First-principles data

| compound | space group | functional | result | measured |
|---|---|---|---|---|
| CuHCl2F | Pnma, no. 62 | r²SCAN | mean atomic volume 18 Å³/atom | - |
| FeVMoO7 | P-1, no. 2 | r2SCAN+U | max. atomic moment 4.01 μ_B; saturation magnetisation μ_0M_s 0.00 T; FM stabilisation energy against the most favourable competing order -5 meV per magnetic atom | ordered moment = 4 μB (for Fe, at 4 K, by neutron diffraction) |